crystal & symmetry & case & experimental value & functional & remark & result \\
\hline
YCdO$_{2}$Br & P2$_{1}$/m, No. 11 & - & - & PBEsol & - & effective mass of electrons 0.40 m₀ \\
Ge$_{2}$BiSbTe$_{5}$(010) surface & Cm, No. 8 & 12.3 Å thick layer & - & PBEsol & doubtful: it includes the strain energy of another functional's geometry & surface energy σ 0.25 J/m² \\
Mg$_{2}$Li(0001) surface & P6$_{3}$/mmc, No. 194 & 22.7 Å thick layer & - & PBE+D3(BJ) & - & surface energy σ 0.93 J/m² \\
alpha-quartz SiO$_{2}$(0001) surface & - & 9.2 Å thick layer & SiO2 (amorphous): ionisation energy 9.4 eV & PBEsol & - & VBM depth below vacuum 8.39 eV \\
NiTaSi$_{2}$(100) surface & Pmn2$_{1}$, No. 31 & 6.1 Å thick layer & - & PBEsol & doubtful: it includes the strain energy of another functional's geometry & surface energy σ 1.58 J/m² \\
NbTaNa$_{2}$O$_{6}$(11-20) surface & R-3, No. 148 & 5.5 Å thick layer & - & PBE & - & CBM depth below vacuum 2.44 eV \\
CdInAlO4 & R3m & (11-20) surface, 6.6 Å film & - & SevenNet-l3i5 (machine-learned potential) & - & surface energy σ 0.77 J/m² \\
monoclinic BiBaO$_{3}$ & C2/m, No. 12 & - & volume 16.35 Å³/atom (diffraction) & r2SCAN & - & V/N 16.6 A^3/atom \\
NiNa$_{2}$O$_{2}$ & Immm, No. 71 & Na$_\text{Ni}^{0}$ defect, calculated in a cell of 35 atoms & - & r2SCAN+rVV10 & - & net spin magnetisation per cell 1 Bohr magnetons; largest single-site spin moment (m$_{max}$) 0.208 Bohr magnetons \\
wurtzite MgTe & P63mc & Ga substituting for Mg, 1 in 18 & - & MACE-MPA-0 (machine-learned potential) & - & ΔE$_{sub}$ 1.70 eV \\
WPCl & - & P$_\text{Cl}^{0}$ defect in a sheet, calculated in a cell of 36 atoms & - & PBEsol & doubtful & net spin magnetisation per cell 1.997 Bohr magnetons \\
PdMg3 & Pm-3m & - & - & LDA & - & average DOS within approximately ±0.2 eV of the Fermi level 0.316 states/eV per atom \\
Rb2SnO2 & P212121 & neutral Rb vacancy (4-fold site), 40-atom cell, from the pure elements & - & PBE & - & formation energy 2.20 eV \\
TiHf$_{2}$Se$_{6}$ & C2/m, No. 12 & - & - & optB88-vdW & - & V/N 24.5 A^3/atom \\
ordered In$_{4}$Se$_{0.5}$S$_{2.5}$ & P2/m, No. 10 & - & - & SevenNet-0 (machine-learned potential) & doubtful: it relaxed to a cell whose proportions differ from the given one's by over 8% & V/N 27.3 A^3/atom \\
HfSiO$_{4}$(010) surface & Cmmm, No. 65 & 6.6 Å thick layer & - & HSE06@PBE & - & CBM depth below vacuum 4.62 eV \\